First-principles data

formula	symmetry	method	result	observed
magnesium tetraphosphide (MgP4)	P21/c	r2SCAN	average volume per atom 19.7 A^3/atom	-
Rb2CrBr4	Cmce	r2SCAN+rVV10	crystal density 3.89 g/cm^3; formation energy with respect to competing phases -9 meV atom⁻¹; atomization energy per atom 3.21 eV per atom	-
KCuCl2	C2/m	r2SCAN+rVV10	crystal density 2.70 g/cm^3; formation energy with respect to competing phases 83 meV atom⁻¹; atomization energy per atom 3.30 eV per atom	-
uranyl oxide (UO3)	Cmcm	r2SCAN+rVV10	average volume per atom 19.7 A^3/atom	UO3 (Pm-3m): volume = 18.06 Å³/atom (diffraction)
Li2Be3GeN4	P-3m1	r2SCAN	bulk modulus B_0 128 GPa	-
RhPSe	Pca21	r2SCAN+rVV10	average volume per atom 16.4 A^3/atom	-
(H3O)2NaAl3F12	R-3m	DD-r2SCANH	calculated band gap E_g 14.24 eV	-
CsLiMg2Bi2	P4/nmm	HSEsol	average volume per atom 31.1 A^3/atom	-
Ba3Lu4O9	R3	HSE06	ΔE_f -3.28 eV per atom	-
MnWF6	R-3	r2SCAN+U	average volume per atom 14.3 A^3/atom	-
TiFe2As	I4/mmm	PBE	crystal density 7.94 g/cm^3; formation energy with respect to competing phases 179 meV atom⁻¹; atomization energy per atom 4.86 eV per atom; DOS at E_F 0.34 per eV per atom	-
Mg2VF6	P42/mnm	harmonic phonons (r2SCAN, with PBE+U's Born charges)	r2SCAN wavenumber of the lowest Γ-point optical phonon (negative when imaginary) 75 cm-1; max. phonon frequency at q = 0 (r2SCAN, without NAC) 572 cm-1; lowest wavenumber of the cell-doubling phonons calculated with r2SCAN (negative if imaginary) 60 cm-1; most negative vibrational frequency with the r2SCAN meta-GGA (0 if all frequencies are real) 0 cm-1; highest frequency in the r²SCAN phonon dispersion 599 cm-1; average phonon frequency ⟨ω⟩ calculated with r2SCAN 314 cm-1	-
LaRuSn2	Cmcm	PBE	magnetic moment 0.00 Bohr magnetons per atom	-
Y2MgAl3	R-3m	r2SCAN	magnetic moment 0.00 Bohr magnetons per atom	-
Na3AuP2	P-1	PBE	ΔE_f -0.37 eV per atom	-
Tl2AgCuF6	Fm-3m	HSE06	calculated band gap E_g 2.07 eV	-